First-principles data

compound & space group & method & remark & calculated energy band gap [eV] & experiment \\
\hline
tetragonal NaBa$_4$Al$_2$B$_8$O$_{18}$Cl$_3$ & #102 & DFT-r2SCAN & - & 5.29 & - \\
triclinic MgCd$_7$Te$_{16}$ & #2 & r2SCAN+rVV10 & - & 0.72 & - \\
ErInO3 & P63cm & DFT-r2SCAN & 4f levels left out & 2.54 & - \\
orthorhombic Ba$_4$Y$_3$AgAl$_4$O$_{15}$ & #36 & DFT-r2SCAN & - & 3.07 & - \\
tetragonal CsRbCdSnTe$_4$ & #112 & DFT-HSE06 & - & 1.56 & - \\
cubic boron nitride & #223 & DFT-HSE06 & - & 2.93 & BN (phase not stated): band gap 6.0 eV (indirect) \\
GeSb2Te4 & R3m & DFT-HSE06 & without spin-orbit coupling & 0.40 & - \\
Bi2O2(TeO3) & Aem2 & QSGW & - & 4.50 & band gap 3.21 eV \\
Ag2ZnSiSe4 & I-4 & DFT-HSE06 & - & 1.98 & - \\
monoclinic Ca$_3$Fe$_2$O$_7$ & #4 & DFT-HSE06 & - & 0.35 & - \\
trigonal Cd$_3$I$_5$Cl & #157 & DFT-HSE06 & - & 3.41 & - \\
monoclinic bismuth sulfide & #11 & DD-r2SCANH with spin-orbit coupling & - & 1.20 & Bi2S3 (orthorhombic, Pnma): band gap 1.3 eV \\
monoclinic CuGeSiP$_3$ & #8 & DFT-HSE06 & - & 0.38 & - \\
orthorhombic Ba$_2$SrPbTe$_4$ & #51 & DFT-HSE06 & - & 2.21 & - \\
cubic Zn$_4$Te$_3$Se & #215 & DFT-HSE06 & - & 2.09 & - \\
TlI-type silver chloride & #63 & DFT-r2SCAN & - & 1.01 & AgCl (Fm-3m): band gap 3.25 eV \\
orthorhombic manganese silicon nitride & #33 & DFT-HSE06 & - & 3.88 & band gap 3.5 eV (powder, diffuse reflectance) \\
Ba2Sn & C2/m & DFT-HSE06 & - & 0.00 & - \\
rhombohedral Ru$_4$Te$_7$Se & #146 & DFT-HSE06 & - & 0.86 & - \\
tetragonal Tl$_2$InGaTe$_4$ & #125 & DFT-HSE06 & - & 0.90 & Tl2InGaTe4 (alloy, I4/mcm): band gap 0.85 eV (thermal gap from resistivity and Hall carrier density) \\
monoclinic CsNa$_2$Be$_6$(BO$_3$)$_5$ & #5 & DFT-HSE06 & - & 6.19 & - \\
monoclinic Cs$_6$Cu$_2$Si$_2$Te$_7$Se & #6 & DD-r2SCANH with spin-orbit coupling & - & 2.56 & - \\
PbNd3MgSb3O14 & R-3m & DFT-HSE06 & 4f levels left out & 3.11 & - \\
orthorhombic silver aluminum selenide & #19 & DFT-HSE06 & - & 2.58 & AgAlSe2 (I-42d): band gap 2.55 eV \\
ZrGe2O6 & P-31m & DFT-HSE06 & - & 5.33 & - \\
pyrite-type CdSe$_2$ & - & DFT-HSE06 & - & 1.50 & - \\
triclinic As$_2$O$_2$S & #1 & DFT-HSE06 & - & 3.42 & - \\
zinc-blende beryllium polonide & - & r2SCAN+rVV10 & - & 1.88 & - \\
YSeS & P21/c & DFT-HSE06 & - & 1.57 & - \\
Ga3P4H3 & Cmc21 & HSEsol & - & 2.39 & - \\
orthorhombic Ti$_4$BN$_2$ & #63 & DFT-r2SCAN & - & 0.00 & - \\
trigonal GaSeCl & #164 & HSE06+D3 & - & 3.27 & - \\